Calculated properties

According to r²SCAN+rVV10, Cs2LiNbS4 [Fddd] has a mean atomic volume of 31.6 Å^3/atom. In the lab, Cs2LiNbS4 (P-1) shows a volume of 30.37 Å³/atom (diffraction). According to r²SCAN+U, Fe4O5 [I4/m] has a K0 of 175 GPa. Experiment gives Fe4O5 (Cmcm) a bulk modulus of 190 GPa (single-crystal and powder X-ray diffraction in neon). According to Boltzmann equation in r²SCAN, with Cd's mass set to 200.6, AgCd2BS4 [Pmn2_1] (temperature: 300, mass of: Cd, mass: 200.6) has a relative coherence contribution to the lattice thermal conductivity at 300 K (BTE, r2SCAN, one element's mass changed) of 6.71 %, a four-phonon scattering fraction for heat-carrying modes at 300 K from the Boltzmann transport equation with r2SCAN and an altered atomic mass for one element of 17.4 %, a Λ50 at 300 K (phonon BTE, r2SCAN, mass of one element changed) of 77.2 nm, a lattice thermal conductivity along the a axis at 300 K from the Boltzmann transport equation in r2SCAN with the atomic mass of one element changed of 1.41 W/m-K, a b-axis lattice thermal conductivity at 300 K (BTE, r2SCAN) with the atomic mass of one element changed of 1.34 W/m-K and a κL along c at 300 K (r2SCAN BTE, mass of one atomic species changed) of 1.57 W/m-K. At the r²SCAN, from the optical spectrum level, Ta4NbB6 [Cmmm] shows a free-carrier plasma frequency ωp of 5.19 eV. According to r²SCAN+U, with HSE06's ε∞, Nb4VO12 [P1] has an ω_max(Γ) with LO–TO splitting of 976 cm⁻¹. At the r2SCAN level, NbVInC [P6_3mc] shows an E_f of -0.46 eV per atom. According to HSE06, Li2CdGeO4 [Pmn21] has a computed smallest direct gap of 4.34 eV and a computed SOC-corrected band gap of 4.18 eV. According to r2SCAN, a (1 1 1)-oriented Y12Pd6Al surface [Im-3] has a surface energy per unit area of 1.12 J/m².